Simulation summary

alpha-quartz SiO2 (P3121) by PET-OMat-S (machine-learned potential) → average lattice thermal conductivity at 300 K 5.569 W/(m K), lattice thermal conductivity κ_⊥ (normal to c) at 300 K 4.357 W/(m K), phonon thermal conductivity along the c-axis at 300 K 7.991 W/(m K), average lattice thermal conductivity of the isotopically pure crystal at 300 K 5.581 W/(m K); vs experiment: thermal conductivity 7.6 W/(m K) (low-quartz, 298 K, average over crystal directions), thermal conductivity 6.21 W/(m K) (single crystal, in the basal plane, 300 K, TPRC recommended value from compiled measurements), thermal conductivity 12 W/(m K) (quartz, along c, normal conditions)
BeZnSeTe (P3m1), biaxially strained by +1.5% in the (0001) plane by PET-MAD-S 1.6 (machine-learned potential) → average lattice thermal conductivity at 300 K 17.65 W/(m K), lattice thermal conductivity κ_⊥ (normal to c) at 300 K 18.54 W/(m K), phonon thermal conductivity along the c-axis at 300 K 15.87 W/(m K), average lattice thermal conductivity of the isotopically pure crystal at 300 K 18.89 W/(m K)
alpha-lithium oxide by PBEsol → average lattice thermal conductivity at 300 K 21.22 W/(m K), average lattice thermal conductivity of the isotopically pure crystal at 300 K 21.94 W/(m K)
wurtzite beryllium telluride (P63mc) by PET-OMAD-S (machine-learned potential) → average lattice thermal conductivity at 300 K 71.24 W/(m K), lattice thermal conductivity κ_⊥ (normal to c) at 300 K 71.21 W/(m K), phonon thermal conductivity along the c-axis at 300 K 71.29 W/(m K), average lattice thermal conductivity of the isotopically pure crystal at 300 K 141.4 W/(m K)
zinc-blende AlP (F-43m) by PBEsol → average lattice thermal conductivity at 300 K 84.28 W/(m K), average lattice thermal conductivity of the isotopically pure crystal at 300 K 84.28 W/(m K); vs experiment: thermal conductivity 90 W/(m K) (zincblende, 298 K)
rutile tin dioxide, biaxially strained by -0.75% in the (001) plane by PET-MAD-S 1.6 (machine-learned potential) → average lattice thermal conductivity at 300 K 43.35 W/(m K), lattice thermal conductivity κ_⊥ (normal to c) at 300 K 37.03 W/(m K), phonon thermal conductivity along the c-axis at 300 K 55.99 W/(m K), average lattice thermal conductivity of the isotopically pure crystal at 300 K 45.92 W/(m K); vs experiment: unstrained SnO2 (P42/mnm): thermal conductivity 30.3 W/(m K) (ceramic, 311 K, 98% SnO2, bulk density 6.62 g/cm3); unstrained SnO2 (rutile, P42/mnm): thermal conductivity 55 W/(m K) (in the basal plane); unstrained SnO2 (tetragonal, P42/mnm): thermal conductivity 51.4 W/(m K) (single crystal, along c, 298 K, laser flash)
tetragonal SiS2 (I-42d) by PBEsol (remark: doubtful) → average lattice thermal conductivity at 300 K 10.44 W/(m K), lattice thermal conductivity κ_⊥ (normal to c) at 300 K 9.489 W/(m K), phonon thermal conductivity along the c-axis at 300 K 12.34 W/(m K), average lattice thermal conductivity of the isotopically pure crystal at 300 K 10.60 W/(m K)
hexagonal Y2O2S (P-3m1) by PET-OMat-S+D3(BJ) (machine-learned potential) → average lattice thermal conductivity at 300 K 15.25 W/(m K), lattice thermal conductivity κ_⊥ (normal to c) at 300 K 17.17 W/(m K), phonon thermal conductivity along the c-axis at 300 K 11.39 W/(m K), average lattice thermal conductivity of the isotopically pure crystal at 300 K 15.30 W/(m K)